DFT results

[GFN1-xTB (tight binding)] Ga7N2P5 (R3m): G_VRH = 36.98 GPa, Young's modulus (Voigt–Reuss–Hill average) = 94.68 GPa, C11 = 126.5 GPa, C12 = 51.60 GPa, C13 = 37.85 GPa, C33 = 139.0 GPa
[MACE-MPA-0 (machine-learned potential)] V2TiZrN4 (#10): G_VRH = 109.6 GPa, Young's modulus (Voigt–Reuss–Hill average) = 286.1 GPa, Poisson's ratio νH in the Hill approximation = 0.305, polycrystalline P-wave velocity = 7.848 km s⁻¹, S-wave velocity of the polycrystalline material = 4.159 km s⁻¹, Debye temperature from elastic constants = 648.3 K
[PBEsol] CuAu-ordered InAgSe2: G_VRH = 14.31 GPa, Young's modulus (Voigt–Reuss–Hill average) = 39.48 GPa, C11 = 78.69 GPa, C12 = 35.37 GPa, C13 = 48.85 GPa, C33 = 67.66 GPa
[PET-OMAD-S (machine-learned potential)] Al6PAs3Sb2 (#8): G_VRH = 33.98 GPa, Young's modulus (Voigt–Reuss–Hill average) = 86.30 GPa
[PBE] BaCsI3 (#221): G_VRH = 4.44 GPa, Young's modulus (Voigt–Reuss–Hill average) = 11.78 GPa, C11 = 27.66 GPa, C12 = 3.14 GPa, C44 = 1.88 GPa
[rigid-ion Morse (force field)] Zr2CaSrO6 (#123): G_VRH = 98.66 GPa, Young's modulus (Voigt–Reuss–Hill average) = 251.0 GPa, C11 = 415.0 GPa, C12 = 68.61 GPa, C13 = 67.57 GPa, C33 = 415.6 GPa
[MACE-MPA-0 (machine-learned potential)] Mg2BeO3 (#44): G_VRH = 64.78 GPa, Young's modulus (Voigt–Reuss–Hill average) = 167.7 GPa
[PBE] Ti3GeO8 (P2/m): G_VRH = 112.2 GPa, Young's modulus (Voigt–Reuss–Hill average) = 284.9 GPa, Poisson's ratio νH in the Hill approximation = 0.270, polycrystalline P-wave velocity = 8.832 km s⁻¹, S-wave velocity of the polycrystalline material = 4.959 km s⁻¹
[PBEsol] hexagonal La2O3 (#164): G_VRH = 43.67 GPa, Young's modulus (Voigt–Reuss–Hill average) = 117.2 GPa, C11 = 216.0 GPa, C12 = 130.7 GPa, C13 = 86.42 GPa
[MACE-MPA-0+D3(BJ) (machine-learned potential)] In4TeSeS2 (#156): G_VRH = 12.17 GPa, Young's modulus (Voigt–Reuss–Hill average) = 32.14 GPa, C11 = 60.31 GPa, C12 = 22.02 GPa, C13 = 13.85 GPa, C33 = 50.62 GPa
[optB88-vdW] delafossite AgInO2 (R-3m): G_VRH = 21.73 GPa, Young's modulus (Voigt–Reuss–Hill average) = 61.22 GPa, C11 = 161.3 GPa, C12 = 68.40 GPa, C13 = 71.87 GPa
[PET-OMAD-S (machine-learned potential)] MoReO6 (#191): G_VRH = 108.8 GPa, Young's modulus (Voigt–Reuss–Hill average) = 270.9 GPa, C11 = 371.5 GPa, C12 = 89.10 GPa, C13 = 35.22 GPa, C33 = 543.4 GPa
[PBEsol] CsBa2AsBr2 (P-6m2): G_VRH = 11.17 GPa, Young's modulus (Voigt–Reuss–Hill average) = 28.78 GPa, C11 = 36.60 GPa, C12 = 18.43 GPa, C13 = 12.83 GPa
[MACE-MPA-0+D3(BJ) (machine-learned potential)] La2GeBr2 (#166): G_VRH = 9.26 GPa, Young's modulus (Voigt–Reuss–Hill average) = 24.12 GPa, C11 = 53.65 GPa, C12 = 20.88 GPa, C13 = 6.88 GPa, C33 = 25.20 GPa
[PET-MAD-S 1.6 (machine-learned potential)] OsO3 (#221): G_VRH = 129.3 GPa, Young's modulus (Voigt–Reuss–Hill average) = 328.8 GPa, C11 = 561.1 GPa, C12 = 78.37 GPa, C44 = 82.86 GPa, Poisson's ratio νH in the Hill approximation = 0.271
[PBE] Nb2TaP3 (#187): G_VRH = 118.8 GPa, Young's modulus (Voigt–Reuss–Hill average) = 295.1 GPa, C11 = 274.2 GPa, C12 = 110.0 GPa, C13 = 146.7 GPa, C33 = 401.3 GPa
[PET-OMat-S (machine-learned potential)] Au3Pd (#221), keeping the NiAu3 lattice: G_VRH = 35.91 GPa, Young's modulus (Voigt–Reuss–Hill average) = 101.8 GPa, C11 = 228.5 GPa, C12 = 192.5 GPa, C44 = 56.85 GPa, Poisson's ratio νH in the Hill approximation = 0.417
[PET-MAD-S 1.6 (machine-learned potential)] ScZn3B (Pm-3m): G_VRH = 7.21 GPa, Young's modulus (Voigt–Reuss–Hill average) = 21.07 GPa, C11 = 98.50 GPa, C12 = 87.83 GPa, C44 = 8.81 GPa, Poisson's ratio νH in the Hill approximation = 0.462
[MACE-MPA-0 (machine-learned potential)] brookite (TiO2): G_VRH = 75.53 GPa, Young's modulus (Voigt–Reuss–Hill average) = 199.3 GPa, Poisson's ratio νH in the Hill approximation = 0.319, polycrystalline P-wave velocity = 8.439 km s⁻¹, S-wave velocity of the polycrystalline material = 4.350 km s⁻¹, Debye temperature from elastic constants = 650.6 K [experimental value: TiO2 (P42/mnm): Poisson's ratio 0.28 (296 K, purity 99.6%, sample density 4.01 g/cm3), longitudinal speed of sound 9.26 km/s (Voigt-Reuss-Hill average of measured elastic constants), transverse speed of sound 5.14 km/s (Voigt-Reuss-Hill average of measured elastic constants); TiO2 (rutile, P42/mnm): shear modulus 108.1 GPa, Debye temperature 781 K (from elastic constants, averaged acoustic velocities); TiO2 (tetragonal): Young's modulus 283 GPa]
[MACE-MPA-0 (machine-learned potential)] HfN (#225), keeping the TiN lattice: G_VRH = 227.2 GPa, Young's modulus (Voigt–Reuss–Hill average) = 602.4 GPa, C11 = 1151 GPa, C12 = 287.9 GPa, C44 = 143.4 GPa, Poisson's ratio νH in the Hill approximation = 0.326 [experimental value: unstrained HfN (cubic, Fm-3m): shear modulus 202 GPa, Poisson's ratio 0.25; unstrained HfN (rock salt, Fm-3m): Young's modulus 411 GPa]
[r2SCAN] FeRuTe4 (#10): G_VRH = 76.77 GPa, Young's modulus (Voigt–Reuss–Hill average) = 185.0 GPa, Poisson's ratio νH in the Hill approximation = 0.205, polycrystalline P-wave velocity = 4.988 km s⁻¹, S-wave velocity of the polycrystalline material = 3.038 km s⁻¹
[SevenNet-0 (machine-learned potential)] AlNbTi2C2 (#156): G_VRH = 74.01 GPa, Young's modulus (Voigt–Reuss–Hill average) = 193.5 GPa, C11 = 282.1 GPa, C12 = 125.4 GPa, C13 = 111.6 GPa, C33 = 250.2 GPa
[MACE-MPA-0 (machine-learned potential)] rock-salt InAs (Fm-3m): G_VRH = 26.86 GPa, Young's modulus (Voigt–Reuss–Hill average) = 70.59 GPa, C11 = 123.0 GPa, C12 = 33.31 GPa, C44 = 18.81 GPa, Poisson's ratio νH in the Hill approximation = 0.314 [experimental value: InAs (F-43m): shear modulus 28 GPa, Young's modulus 74 GPa, Poisson's ratio 0.3]
[PET-OMat-S (machine-learned potential)] VFeP (F-43m): G_VRH = 121.2 GPa, Young's modulus (Voigt–Reuss–Hill average) = 303.8 GPa, C11 = 357.3 GPa, C12 = 129.4 GPa, C44 = 126.3 GPa, Poisson's ratio νH in the Hill approximation = 0.253
[SevenNet-0 (machine-learned potential)] Al3CuCo2Ru2 (#10): G_VRH = 60.23 GPa, Young's modulus (Voigt–Reuss–Hill average) = 160.3 GPa, Poisson's ratio νH in the Hill approximation = 0.331, polycrystalline P-wave velocity = 5.613 km s⁻¹, S-wave velocity of the polycrystalline material = 2.822 km s⁻¹, Debye temperature from elastic constants = 403.3 K
[optB88-vdW] In2TeSe (R3m): G_VRH = 14.67 GPa, Young's modulus (Voigt–Reuss–Hill average) = 37.66 GPa, C11 = 57.33 GPa, C12 = 20.40 GPa, C13 = 16.97 GPa, C33 = 41.83 GPa
[EAM (force field)] B2 CuZr: G_VRH = 40.53 GPa, Young's modulus (Voigt–Reuss–Hill average) = 108.2 GPa, C11 = 134.2 GPa, C12 = 97.30 GPa, C44 = 68.11 GPa, Poisson's ratio νH in the Hill approximation = 0.335 [experimental value: CuZr (amorphous): shear modulus 31.3 GPa, Young's modulus 85 GPa (metallic glass), Poisson's ratio 0.36 (293 K)]
[PBEsol] In2LaN3 (#164): G_VRH = 63.51 GPa, Young's modulus (Voigt–Reuss–Hill average) = 167.2 GPa, C11 = 246.2 GPa, C12 = 110.6 GPa, C13 = 97.16 GPa
[PET-OMat-S (machine-learned potential)] PbGe9 (#44): G_VRH = 33.78 GPa, Young's modulus (Voigt–Reuss–Hill average) = 82.90 GPa, Poisson's ratio νH in the Hill approximation = 0.227, polycrystalline P-wave velocity = 4.146 km s⁻¹, S-wave velocity of the polycrystalline material = 2.464 km s⁻¹, Debye temperature from elastic constants = 275.3 K
[Stillinger-Weber (force field)] Cd2SeTe (#160): G_VRH = 24.30 GPa, Young's modulus (Voigt–Reuss–Hill average) = 62.26 GPa, C11 = 81.61 GPa, C12 = 31.44 GPa, C13 = 28.70 GPa, C33 = 86.11 GPa
[PBEsol] cubic HfPbO3: G_VRH = 97.78 GPa, Young's modulus (Voigt–Reuss–Hill average) = 250.3 GPa, C11 = 371.2 GPa, C12 = 98.40 GPa, C44 = 78.05 GPa
[SevenNet-l3i5 (machine-learned potential)] LaZnSbSe (P4/nmm) (remark: doubtful: it relaxed to a cell whose proportions differ from the given one's by over 8%): G_VRH = 10.61 GPa, Young's modulus (Voigt–Reuss–Hill average) = 29.85 GPa, C11 = 66.41 GPa, C12 = 54.60 GPa, C13 = 45.08 GPa, C33 = 60.73 GPa